Calculated properties

With HSE06, we obtain for monoclinic ordered Al₀.₅In₀.₅P₀.₂₅As₀.₂₅Sb₀.₅ (Cm) (-1.5% uniaxial strain along [100]) a calculated band gap of 0.45 eV.
Calculations on MgZnTe2 (I-42d) (+1% biaxial strain in the (110) plane) with r2SCAN yield a calculated band gap of 2.30 eV.
Calculations on rhombohedral Ga3 O6 Sc1 (R-3) with r2SCAN yield a calculated band gap of 3.35 eV.
Calculations on tetragonal Al2 As1 Ga1 P2 (I-4m2) with HSE06 yield a calculated band gap of 2.22 eV.
Calculations on trigonal Au1 Bi1 Pb1 (P3m1) (on the lattice of AuSnBi) with PBEsol yield a calculated band gap of 0.00 eV.
Calculations on Pb2Zn2STe2Se (Pm) with HSE06 yield a calculated band gap of 1.24 eV.
Calculations on stannite Cu₂HgSiTe₄ (I-42m) (+1% biaxial strain in the (110) plane) with mBJ yield a calculated band gap of 0.32 eV.
With TASK, we obtain for HfSn4S3Se7 (P3m1) a calculated band gap of 0.86 eV.
With PBEsol, we obtain for tetragonal Ag1 Cu1 In2 Te4 (I-42m) (+1% biaxial strain in the (001) plane) a calculated band gap of 0.00 eV.
With HSE06+D3, we obtain for trigonal I1 La1 Pt1 (P-3m1) a calculated band gap of 1.38 eV.
When TiTe2 (P-3m1) is measured, the band gap is 0 eV (metallic, no gap). Calculations on hexagonal titanium ditelluride (TiTe₂) (P6₃mc) with HSE06 yield a calculated band gap of 0.00 eV.
Calculations on rhombohedral ordered Rb₀.₈Na₀.₂H (R-3m) with evGW@r2SCAN yield a calculated band gap of 6.27 eV.